RPBE gives trigonal TlAgSe$_{2}$ (thallium silver selenide) in P$\bar{3}$1m an enthalpy of formation of 0.0 eV/atom. Experiment gives PtS2 (P-3m1) a formation enthalpy of -108.8 kJ/mol, or -0.3759 eV/atom. OFR2 predicts that 1T-PtS$_{2}$ in P$\bar{3}$m1 has an enthalpy of formation of -0.4 eV/atom. As measured, TiF3 (R-3c) has a formation enthalpy of -1435.5 kJ/mol (298.15 K). r2SCAN+U gives rhombohedral TiF3 in R-3c an enthalpy of formation of -3.7 eV/atom. rev-vdW-DF2 gives LaCuOTe in P4/nmm an enthalpy of formation of -2.0 eV/atom. Measurements on TaPd3 (I4/mmm) find a formation enthalpy of -144.4 kJ/mol (direct synthesis calorimetry at 1473 K). PBEsol gives TiAl3-type TaPd$_{3}$ an enthalpy of formation of -0.5 eV/atom. In the lab, HoIr (Pm-3m) shows a formation enthalpy of -161 kJ/mol, or -0.836 eV/atom (298 K, high temperature calorimetry). vdW-DF3-opt2 gives cubic Ho-Ir compound HoIr in Pm$\bar{3}$m an enthalpy of formation of -0.9 eV/atom. RPBE gives orthorhombic AgTe (silver telluride) in Pnma (remark: it relaxed far from the starting structure) an enthalpy of formation of -0.1 eV/atom. In the lab, TiSi (Pnma) shows a formation enthalpy of -39.2 kcal/mol (orthorhombic). vdW-DF2 gives FeB-type TiSi in Pnma an enthalpy of formation of -0.5 eV/atom. In experiments on MnI2 (P-3m1), the formation enthalpy is -59.3 kcal/mol (298 K). vdW-DF3-opt2 gives CdI2-type MnI$_{2}$ an enthalpy of formation of -0.4 eV/atom. vdW-DF-cx predicts that monoclinic K$_{3}$Mo$_{10}$O$_{30}$ (potassium molybdenum oxide) in C2/m has an enthalpy of formation of -2.1 eV/atom. r2SCAN gives In4(P2S6)3 in P21/c an enthalpy of formation of -0.5 eV/atom. revPBE+D3 predicts that cubic perovskite KMnF$_{3}$ in Pm$\bar{3}$m has an enthalpy of formation of -2.6 eV/atom. In the lab, Sc2O3 (Ia-3) shows a formation enthalpy of -1909 kJ/mol (cubic). BEEF-vdW predicts that cubic Sc2O3 in Ia-3 has an enthalpy of formation of -3.6 eV/atom. In experiments on CrF2 (P21/c), the formation enthalpy is -757 kJ/mol, or -2.62 eV/atom (298 K). r2SCAN gives CrF2 in P21/c an enthalpy of formation of -2.7 eV/atom. optB86b-vdW gives K2CuGa3Se6 in C2/c an enthalpy of formation of -0.8 eV/atom. OFR2 gives cubic Ni-Zr-Sn compound Ni$_{2}$ZrSn in Fm$\bar{3}$m an enthalpy of formation of -0.5 eV/atom. Measurements on TlS (I4/mcm) find a formation enthalpy of -52.72 kJ/mol, or -0.2732 eV/atom (298 K). PBE+D3 predicts that TlSe-type TlS has an enthalpy of formation of -0.2 eV/atom. When PbF2 (Fm-3m) is measured, the formation enthalpy is -675.99 kJ/mol (β, 298.15 K). HSEsol predicts that PbF2 in Fm-3m has an enthalpy of formation of -2.4 eV/atom. Measurements on Tl6SI4 (P4/mnc) find a formation enthalpy of -595.1 kJ/mol, or -0.5607 eV/atom (298 K, EMF). r2SCAN predicts that tetragonal Tl$_{6}$SI$_{4}$ in P4/mnc has an enthalpy of formation of -0.7 eV/atom. r2SCAN+rVV10 predicts that vacancy-ordered double perovskite Cs2SnBr6 in Fm-3m has an enthalpy of formation of -1.5 eV/atom. When KHF2 (I4/mcm) is measured, the formation enthalpy is -219.98 kcal/mol (298 K). PET-MAD (a learned potential that was trained on r2SCAN), at its own relaxed structure and not DFT's predicts that alpha-KHF$_{2}$ has an enthalpy of formation of -2.4 eV/atom. Experimentally, W10O29 (P2/m) has a formation enthalpy of -16200 kJ/mol for W20O58 (monoclinic). rVV10 gives Magnéli phase W$_{10}$O$_{29}$ an enthalpy of formation of -2.3 eV/atom. When CoP3 (Im-3) is measured, the formation enthalpy is -65 kcal/mol (298 K). PBE0 predicts that skutterudite CoP$_{3}$ has an enthalpy of formation of -0.5 eV/atom. HSE06 gives tetragonal Tl$_{2}$Ba$_{2}$CaCu$_{2}$O$_{8}$ in I4/mmm an enthalpy of formation of -1.5 eV/atom. Experiment gives PbSO4 (Pnma) a formation enthalpy of -919.94 kJ/mol (anglesite, 298 K). vdW-DF3-opt2 predicts that anglesite (PbSO$_{4}$) has an enthalpy of formation of -1.6 eV/atom. Measurements on YbS (Fm-3m) find a formation enthalpy of -97.9 kcal/mol (298 K). r2SCAN-L predicts that rock-salt YbS in Fm$\bar{3}$m has an enthalpy of formation of -2.3 eV/atom. revTPSS gives ilmenite-type NaBiO$_{3}$ an enthalpy of formation of -1.2 eV/atom. Experiment gives CoI2 (P-3m1) a formation enthalpy of -88.7 kJ/mol (298 K). vdW-DF2 gives α-CoI$_{2}$ in P$\bar{3}$m1 an enthalpy of formation of -0.1 eV/atom. As measured, BiI3 (R-3) has a formation enthalpy of -150.7 kJ/mol, or -0.3905 eV/atom (298 K). r2SCAN+rVV10, corrected for spin-orbit coupling gives rhombohedral BiI$_{3}$ an enthalpy of formation of -0.4 eV/atom. Measurements on NbO2 (I41/a) find a formation enthalpy of -795 kJ/mol, or -2.747 eV/atom (298 K). HSE06 gives α-NbO2 in I41/a an enthalpy of formation of -2.7 eV/atom. PBE gives tetragonal Er-Au compound ErAu$_{2}$ in I4/mmm an enthalpy of formation of -0.9 eV/atom. Experiment gives MoSi2 (I4/mmm) a formation enthalpy of -132 kJ/mol, or -0.456 eV/atom. HSEsol predicts that tetragonal MoSi$_{2}$ has an enthalpy of formation of -0.6 eV/atom.